Simulation summary

LDA predicts that Ir3TiO8 in P2/m, No. 10 (+2% uniaxial strain along [001]) has a lattice constant a of 4.402 Å, a lattice constant b of 3.104 Å, a lattice constant c of 9.152 Å, a density of 9.993 g/cm³, a mean distance to the nearest neighbour of 1.952 Å and a shortest distance from Ti to its first shell of neighbours of 1.954 Å.
PBE predicts that half-Heusler SnPdZr (+0.75% biaxial strain in the (111) plane) has a lattice constant a of 6.411 Å, a density of 7.975 g/cm³, a mean distance to the nearest neighbour of 2.759 Å, a shortest distance from Sn to its first shell of neighbours of 2.763 Å, a longest distance from Sn to its first shell of neighbours of 2.781 Å and a strain normal to the (111) plane of -0.558 %. When unstrained SnPdZr (AgAsMg type, F-43m) is measured, a = 6.321 Å (powder) and the density is 8.32 g/cm³ (powder, X-ray density).
PBEsol gives Ga6As3PSb2 in P1, No. 1 (+3% biaxial strain in the (001) plane) a lattice constant a of 7.278 Å, a lattice constant b of 7.278 Å, a lattice constant c of 7.009 Å, a density of 5.052 g/cm³, a mean distance to the nearest neighbour of 2.476 Å and a shortest distance from As to its first shell of neighbours of 2.472 Å.
PBEsol gives Ge3Si in Cm, No. 8 a lattice constant a of 17.30 Å, a lattice constant b of 3.975 Å, a lattice constant c of 7.949 Å, a density of 4.606 g/cm³, a mean distance to the nearest neighbour of 2.417 Å and a β of the conventional cell of 103.3 °.
PBEsol predicts that GaLi2PTe in P4/mmm, No. 123 has a lattice constant a of 3.569 Å, a lattice constant c of 7.692 Å, a density of 4.105 g/cm³ and a mean distance to the nearest neighbour of 2.549 Å.
PBE gives HfZrCa2O6 in P4/mmm, No. 123 a lattice constant a of 5.826 Å, a lattice constant c of 4.119 Å, a density of 5.295 g/cm³, a mean distance to the nearest neighbour of 2.226 Å and a shortest distance from Zr to another atom of 2.060 Å.
PBEsol predicts that AlGaP2 in R3m, No. 160 (at 3 GPa) has a lattice constant a of 3.816 Å, a lattice constant c of 18.69 Å, a density of 3.353 g/cm³ and a mean distance to the nearest neighbour of 2.335 Å.
PBE predicts that orthorhombic sodium tantalate in Pnma, No. 62 has a lattice constant a of 5.584 Å, a lattice constant b of 7.861 Å, a lattice constant c of 5.528 Å, a density of 6.896 g/cm³, a mean distance to the nearest neighbour of 2.086 Å and a shortest distance from Ta to its first shell of neighbours of 1.997 Å. Measurements on it find a = 3.881 Å (perovskite, pseudocubic one-formula cell, on the paper's own axes) and a density of 7.127 g/cm³ (single crystal).
PBEsol gives Co6TiSiGe5 in P6mm (+0.75% uniaxial strain along [0001]) a lattice constant a of 4.914 Å, a lattice constant c of 7.673 Å, a density of 8.203 g/cm³, a mean distance to the nearest neighbour of 2.418 Å, a shortest distance from Si to its first shell of neighbours of 2.530 Å and a longest distance from Si to its first shell of neighbours of 2.546 Å.
PBE gives CoLiF4 in P21/c, No. 14 (+2% uniaxial strain along [100]) (remark: not the ground state) a lattice constant a of 5.615 Å, a lattice constant b of 4.736 Å, a lattice constant c of 5.644 Å, a density of 3.472 g/cm³, a mean distance to the nearest neighbour of 1.929 Å and a shortest distance from Li to its first shell of neighbours of 2.027 Å. In the lab, CoLiF4 (P21/c) shows a = 5.447, c = 5.54 Å (Guinier X-ray powder diffraction, on the paper's own axes).
r2SCAN gives Co4NiGe in P-6m2 (at 7.5 GPa) a lattice constant a of 3.944 Å, a lattice constant c of 4.851 Å, a density of 9.329 g/cm³, a mean distance to the nearest neighbour of 2.301 Å, a shortest distance from Co to its first shell of neighbours of 2.277 Å and a longest distance from Co to its first shell of neighbours of 2.598 Å.
PBEsol predicts that collinsite (MgCa2H4P2O10) (-2% biaxial strain in the (001) plane) has a lattice constant a of 5.333 Å, a lattice constant b of 5.590 Å, a lattice constant c of 6.837 Å, a density of 3.064 g/cm³, a mean distance to the nearest neighbour of 1.477 Å and a shortest distance from Ca to its first shell of neighbours of 2.332 Å. In experiments on MgCa2H4P2O10 (P-1), a = 5.734, b = 6.78, c = 5.441 Å (single crystal, single-crystal diffractometry, on the paper's own axes). In experiments on unstrained MgCa2H4P2O10 (collinsite, P-1), the density is 2.99 g/cm³ (single crystal, measured specific gravity, may contain some Fe).
r2SCAN predicts that CoNiAl2 in P21 (at 3 GPa) has a lattice constant a of 4.540 Å, a lattice constant b of 4.534 Å, a lattice constant c of 4.547 Å, a density of 6.089 g/cm³, a mean distance to the nearest neighbour of 2.363 Å and a shortest distance from Al to its first shell of neighbours of 2.347 Å.
PBEsol gives Ti2VPtGe4 in Pm (at 4 GPa) a lattice constant a of 4.770 Å, a lattice constant b of 3.698 Å, a lattice constant c of 6.903 Å, a density of 8.729 g/cm³, a mean distance to the nearest neighbour of 2.508 Å and a mean distance from the Ge site to its first shell of neighbours of 2.622 Å.
r2SCAN gives pyrite-type ruthenium dioxide (at 6 GPa) a lattice constant a of 4.808 Å, a density of 7.951 g/cm³, a mean distance to the nearest neighbour of 1.969 Å and a mean distance from the O site to its 4 nearest neighbours of 2.095 Å. In experiments on RuO2 (P42/mnm) at ambient pressure, the density is 7 g/cm³. In experiments on RuO2 (Pa-3) at ambient pressure, a = 4.859 Å (time-of-flight neutron powder diffraction).
r2SCAN gives 211 MAX phase AlZr2C a lattice constant a of 3.319 Å, a lattice constant c of 14.58 Å, a density of 5.287 g/cm³, a mean distance to the nearest neighbour of 2.486 Å, a shortest distance from Zr to its first shell of neighbours of 2.297 Å and a longest distance from Zr to its first shell of neighbours of 2.297 Å. In the lab, it shows a = 3.32, c = 14.56 Å and a density of 5.3 g/cm³ (theoretical density from lattice parameters).
r2SCAN gives Ag3In3Bi2 in Pm a lattice constant a of 5.668 Å, a lattice constant b of 4.553 Å, a lattice constant c of 7.908 Å, a density of 9.074 g/cm³, a mean distance to the nearest neighbour of 2.914 Å and a β of the conventional cell of 103.1 °.
PBE predicts that NaKH2Te2 in Pm, No. 6 (+2.4% uniaxial strain along [010]) has a lattice constant a of 4.620 Å, a lattice constant b of 5.550 Å, a lattice constant c of 6.986 Å, a density of 3.002 g/cm³, a mean distance to the nearest neighbour of 2.169 Å and a shortest distance from Na to its first shell of neighbours of 3.243 Å.
PBE gives NiPdGe in P3m1, No. 156 (-1.6% biaxial strain in the (0001) plane) a lattice constant a of 4.002 Å, a lattice constant c of 6.197 Å, a density of 9.183 g/cm³, a mean distance to the nearest neighbour of 2.411 Å, a shortest distance from Pd to its first shell of neighbours of 2.445 Å and a longest distance from Pd to its first shell of neighbours of 3.325 Å. Measurements on unstrained NiPdGe (PbFCl type, P4/nmm) find a density of 9.74 g/cm³ (X-ray density, X-ray diffraction).
PBE+D3(BJ) predicts that selenium in P3121, No. 152 has a lattice constant a of 4.057 Å, a lattice constant c of 5.131 Å, a density of 5.378 g/cm³, a mean distance to the nearest neighbour of 2.442 Å, a shortest distance from Se to its first shell of neighbours of 2.442 Å and a longest distance from Se to its first shell of neighbours of 2.442 Å. When Se (P3121) is measured, a = 4.36 Å (hexagonal, 298 K) and the density is 4.809 g/cm³ (gray, hexagonal).
PBEsol predicts that In4Al2P3Sb3 in P3m1 (+2.25% uniaxial strain along [0001]) has a lattice constant a of 4.278 Å, a lattice constant c of 21.56 Å, a density of 4.722 g/cm³, a mean distance to the nearest neighbour of 2.580 Å, a shortest distance from P to its first shell of neighbours of 2.383 Å and a longest distance from P to its first shell of neighbours of 2.606 Å.
PBEsol gives LiAgB2C2 in P-3m1 a lattice constant a of 2.773 Å, a lattice constant c of 7.798 Å, a density of 5.130 g/cm³ and a mean distance to the nearest neighbour of 1.903 Å.
PBEsol gives hcp magnesium in P63/mmc, No. 194 (-1% biaxial strain in the (0001) plane) a lattice constant a of 3.156 Å, a lattice constant c of 5.134 Å, a density of 1.823 g/cm³, a mean distance to the nearest neighbour of 3.148 Å, a shortest distance from Mg to its first shell of neighbours of 3.148 Å and a longest distance from Mg to its first shell of neighbours of 3.156 Å. Experiment gives unstrained Mg (P63/mmc) a density of 1.738 g/cm³ (near STP). Experiment gives unstrained Mg (hcp, P63/mmc) a = 3.202, c = 5.208 Å (powder, 300 K, energy-dispersive synchrotron XRD).
PBEsol gives NbTaLi2O6 in R-3, No. 148 (-1.2% biaxial strain in the (0001) plane) a lattice constant a of 5.100 Å, a lattice constant c of 13.85 Å, a density of 6.130 g/cm³, a mean distance to the nearest neighbour of 1.961 Å, a shortest distance from Nb to its first shell of neighbours of 1.976 Å and a longest distance from Nb to its first shell of neighbours of 1.976 Å.
r2SCAN gives Mn2SrBaO6 in P-6m2, No. 187 (+1.2% uniaxial strain along [1-100]) (remark: not the ground state) a lattice constant a of 5.633 Å, a lattice constant c of 4.857 Å, a density of 5.405 g/cm³, a mean distance to the nearest neighbour of 2.079 Å, a shortest distance from Mn to its first shell of neighbours of 1.900 Å and a longest distance from Mn to its first shell of neighbours of 1.904 Å.
PBEsol predicts that ZnGa6SiN8 in P-42m has a lattice constant a of 4.468 Å, a lattice constant c of 8.911 Å, a density of 5.825 g/cm³, a mean distance to the nearest neighbour of 1.870 Å, a shortest distance from Si to its first shell of neighbours of 1.773 Å and a longest distance from Si to its first shell of neighbours of 1.773 Å.
r2SCAN predicts that FeSc3Y3Sb2 in Amm2, No. 38 has a lattice constant a of 4.071 Å, a lattice constant b of 13.63 Å, a lattice constant c of 7.927 Å, a density of 5.290 g/cm³, a mean distance to the nearest neighbour of 2.885 Å and a shortest distance from Fe to its first shell of neighbours of 2.646 Å.
PBEsol predicts that a nanosheet of MoWS4 has a lattice constant a of 3.144 Å, a lattice constant b of 5.445 Å, a mean distance to the nearest neighbour of 2.394 Å and a height between the outermost atoms of 3.127 Å.
PBEsol predicts that Ti2CN in R-3m, No. 166 has a lattice constant a of 3.002 Å, a lattice constant c of 14.74 Å, a density of 5.272 g/cm³, a mean distance to the nearest neighbour of 2.123 Å, a shortest distance from Ti to its first shell of neighbours of 2.121 Å and a longest distance from Ti to its first shell of neighbours of 2.128 Å.
PBEsol gives CuCo3 in I4/mmm, No. 139 (-0.8% biaxial strain in the (110) plane) a lattice constant a of 3.503 Å, a lattice constant c of 6.935 Å, a density of 9.381 g/cm³, a mean distance to the nearest neighbour of 2.458 Å, a shortest distance from Co to its first shell of neighbours of 2.458 Å and a longest distance from Co to its first shell of neighbours of 2.495 Å.
PBE gives In2CdSe2Te2 in C2, No. 5 a lattice constant a of 8.694 Å, a lattice constant b of 12.15 Å, a lattice constant c of 6.222 Å, a density of 5.277 g/cm³ and a mean distance to the nearest neighbour of 2.715 Å.
PBEsol predicts that Ti2ZrHfSi4 in Pmmm, No. 47 has a lattice constant a of 3.739 Å, a lattice constant b of 4.438 Å, a lattice constant c of 7.599 Å, a density of 6.292 g/cm³ and a mean distance to the nearest neighbour of 2.630 Å.